{"compound": "tetragonal cerium(IV) germanate", "space_group": "I41/amd", "method": "DFT-HSE06", "static dielectric constant": 21.7}
{"compound": "cubic Cr2Y2O7", "space_group": "Fd-3m", "method": "r2SCAN+U, with HSE06's ε∞", "static dielectric constant": 43.4}
{"compound": "beta-Ga2Se3", "space_group": "Cc", "method": "DFT-r2SCAN", "static dielectric constant": 10.5}
{"compound": "M-type yttrium orthotantalate", "method": "DFT-r2SCAN", "static dielectric constant": 18.7}
{"compound": "monoclinic In4La2Ba6O15", "space_group": "Cc", "method": "DFT-r2SCAN", "static dielectric constant": 29.3}
{"compound": "monoclinic lithium metastannate", "method": "DFT-r2SCAN", "static dielectric constant": 19.3}
{"compound": "tetragonal inverse spinel zinc orthogermanate", "measured": "Zn2GeO4 (R-3): static permittivity = 7.02 (polycrystal, infrared dispersion analysis)", "method": "DFT-HSE06", "static dielectric constant": 10.9}
{"compound": "orthorhombic dicadmium stannate", "method": "DFT-r2SCAN", "static dielectric constant": 13.4}